First-principles data

Fe5Ge3 in Im-3m; r²SCAN; density of states within about 0.4 eV of the Fermi level: 0.805 states/eV per atom; spin polarisation near the Fermi level: -50.99 %; largest spin moment on one atom: 2.855 μB; vs experiment: Fe5Ge3 (B8_2, P63/mmc): ordered moment 1.3 μB (for Fe, 0 K, 2a site)
Cr3Pd7 in C2/m, (110) surface, 14.9 Å film; PET-OMat-S (machine-learned potential) (remark: not the ground state); surface energy: 1.81 J/m2
Bi3InTe4 in I4/mmm, neutral Te vacancy (VTe) (next to 4 Bi and 2 In), 40-atom cell; BEEF-vdW (remark: doubtful); density of states within about 0.4 eV of the Fermi level: 0.425 states/eV per atom
MnLiNaS2 in P1; r²SCAN; largest spin moment on one atom: 4.292 μB
Na2LiCoH6 in Fm-3m, (110) surface, 4.9 Å film; SevenNet-l3i5 (machine-learned potential); surface energy: 0.42 J/m2
HfAg2Fr2Se4 in C2, Pt incorporated on the Ag sublattice (PtAg) (site 1 of 2), 1 in 8; r²SCAN; net spin moment of the cell: 1 μB; largest spin moment on one atom: 0.461 μB
Ti5TaC4Si2 in P-3m1, Hf incorporated on the Ti sublattice (HfTi) (site 1 of 3), 1 in 20; r²SCAN; density of states within about 0.4 eV of the Fermi level: 0.310 states/eV per atom
Pb6TeSe3Br4 in P1; rev-vdW-DF2; calculated band gap: 1.12 eV
potassium hexachloromanganate(II) (K4MnCl6) in Im-3m, neutral Cl vacancy (VCl), 44-atom cell, from the pure elements; r2SCAN+rVV10; defect formation energy: 4.61 eV
Ni5Sc4Ca(110) in P4/mmm, 4.5 Å film; LDA (remark: doubtful: it includes the strain energy of another functional's geometry); surface energy: 1.31 J/m2
AlB3N4 in P-43m, neutral N self-interstitial (N_i), 32-atom cell; PBEsol+SOC; net spin moment of the cell: 0.972 μB; largest spin moment on one atom: 0.313 μB; largest orbital moment on one atom, in size: 0.000 μB
SnNaF2Br in P2_1/m; PET-MAD-S 1.6 (machine-learned potential); volume: 20.7 Å³/atom
Pb3Mg2S4Se(11-20) in R-3m, 8.0 Å film; optPBE-vdW (remark: doubtful: the cells may differ in a second way, such as a distortion that only some of them made, so their differences needn't come from the stated change); electron affinity: 3.42 eV
TaNbI6Br2 in C2; rVV10 (remark: doubtful: the gap is so narrow that the bands may be inverted); hole mass (harmonic mean over directions): 0.718 m_e
Nb2Cu3O8 in P-1, Be incorporated on the Cu sublattice (BeCu) (site 1 of 2), 1 in 6; PBEsol0 (remark: not the ground state; doubtful); calculated widest gap near the Fermi level: 3.484 eV; vs experiment: Nb2Cu3O8 (P-1): band gap 2.5 eV (film, 145 nm, 295 K, UV-vis absorption edge)
SnRuMnTi in F-43m; PBEsol+DMFT; largest lasting moment of a d shell in the paramagnet: 1.252 μB; largest instantaneous moment of a d shell: 2.261 μB
CuAg2Co in P3m1, Pd incorporated on the Cu sublattice (PdCu) (next to 3 Ag and 9 Cu), 16.7% Pd; r²SCAN; density of states within about 0.4 eV of the Fermi level: 0.496 states/eV per atom; spin polarisation near the Fermi level: -44.87 %; net spin moment of the cell: 11.43 μB; largest spin moment on one atom: 2.058 μB
Cu2NiPd(10-10) in R-3m, 5.2 Å film; HISS; density of states within about 0.2 eV of the Fermi level: 0.259 states/eV per atom; spin polarisation near the Fermi level: -3.57 %; largest spin moment on one atom: 1.013 μB
CaBa(100) in P4/nmm, 14.0 Å film; GGA-PBEsol; density of states within about 0.2 eV of the Fermi level: 1.439 states/eV per atom
Ba4Rh2AuZn in P-6m2, neutral Zn-on-Au antisite, 32-atom cell, from the pure elements; GGA-PBEsol; defect formation energy: 0.05 eV
PtVSe3Te in Pm, nanosheet, 1 layer; r2SCAN+D3(BJ); cleavage energy: 0.44 J/m2
A15 Mo3Ge in Pm-3n, Fe incorporated on the Ge sublattice (FeGe), 1 in 8; OFR2 (remark: doubtful); net spin moment of the cell: 2.94 μB
V2Nb2C3 in R3m, W incorporated on the Nb sublattice (W_Nb) (6-fold site), 1 in 8; r²SCAN; substitution energy: 1.22 eV
VNbTaC2 in R3m, P incorporated on the C sublattice (P_C) (next to 3 Ta and 3 V), 1 in 14; HSE; density of states within about 0.4 eV of the Fermi level: 0.308 states/eV per atom
ScInSe2 in R3m, Br substituting for Se (site 2 of 2), 1 in 14; LAK (remark: doubtful: it includes the strain energy of another functional's geometry); substitution energy: -0.73 eV
LaRuCoB2 in I-4m2; HSE; density of states within about 0.4 eV of the Fermi level: 0.211 states/eV per atom
InHg2RbTe4(010) in I222, 8.8 Å film; rev-vdW-DF2; electron affinity: 3.72 eV
Au4Pt in I4/m, neutral Pt self-interstitial (Pt_i), 30-atom cell, Pt-rich; OFR2 (remark: doubtful: it includes the strain energy of another functional's geometry); defect formation energy: 3.02 eV
ZnAgAu2(110) in P4/mmm, 8.5 Å film; SCAN+rVV10 (remark: doubtful: it includes the strain energy of another functional's geometry); surface energy: 1.20 J/m2
GaYO3 in R-3c; WC; hole mass (harmonic mean over directions): 1.088 m_e
FrLuSe2 in R-3m; GGA-PBEsol; elastic constant C13: 23.81 GPa; elastic constant C33: 85.56 GPa; elastic constant C44: 25.65 GPa; Poisson's ratio (Hill average): 0.245; longitudinal speed of sound in a polycrystal: 3.117 km/s; transverse speed of sound in a polycrystal: 1.812 km/s
Y6Al2N in Fm-3m; LDA (remark: doubtful: it includes the strain energy of another functional's geometry); energy of formation: -0.68 eV/atom